First-principles data

[GGA-PBEsol] RbGaHf2O6 [P4/mmm]: calculated direct band gap = 1.800 eV
[HSE06+D3(BJ)] tetragonal V5S2 [I4/mmm]: V/N = 13 A^3/atom
[PET-MAD-S 1.6 (machine-learned potential)] tetragonal CuPt6Zr [P4/mmm]: V/N = 15 A^3/atom
[HSE] trigonal Si9C7 [P3m1], lattice fixed to that of Ge9C7 (remark: doubtful: a control may not isolate what it is meant to, or may not be quite as described): average DOS within approximately ±0.4 eV of the Fermi level = 0.141 states/eV per atom
[DFT-LDA] 1T-VTe2, +3% biaxial (0001) strain at constant perpendicular cell length: magnetic moment = 0.1 Bohr magnetons per atom
[GGA-PBEsol] AlAs, biaxially strained by -3% in the (001) plane (remark: without LO-TO splitting): highest Γ-point phonon frequency = 371 cm-1; vs measured: unstrained AlAs (zinc blende, F-43m): highest zone-centre phonon 363 cm⁻¹ (Raman)
[r²SCAN] Mg3NbAu4 [P4/mmm], +2% biaxial strain in the (001) plane, other dimensions held: average DOS within approximately ±0.2 eV of the Fermi level = 0.408 states/eV per atom, E_strain = 9.670 meV per atom, mean in-plane stress (negative in compression) = 4.181 GPa
[vdW-DF-cx] trigonal NiFeCl6 [P-31m]: V/N = 21 A^3/atom
[GGA-PBEsol] CdMg2S2Se [R3m]: ρ = 3.451 g/cm3, mean NN distance = 2.492 Å, lattice parameter a = 4.104 Å, lattice constant c = 30.10 Å, average distance from the Mg site to its 4 nearest neighbors = 2.485 Å
[r²SCAN] Ag4SnSiS2Te4 [Cm], +3.6% uniaxial strain along [010]: V/N = 29 A^3/atom
[r²SCAN+rVV10] tetragonal Co4WTa5 [P4/mmm], under an applied pressure of 3 GPa: V/N = 14 A^3/atom
[HSE] tetragonal In3NaAs2Se2 [P-4m2]: calculated direct band gap = 1.114 eV
[r²SCAN+D3(BJ)] trigonal Nb3TiS4Se4 [P3m1], under an applied pressure of 6 GPa: DOS spin polarization near EF = -30.05 %, maximum site-projected spin moment = 0.498 μB
[N12] monoclinic BiScO3 [C2/m]: hole eff. mass (directional harmonic avg.) = 2.086 m_e
[HSE] trigonal Ca2OF2 [P-3m1]: bulk modulus B0 = 86 GPa
[r²SCAN] Cs3NaAu2Sb2 [Pm]: ΔHf = -0.6 eV per atom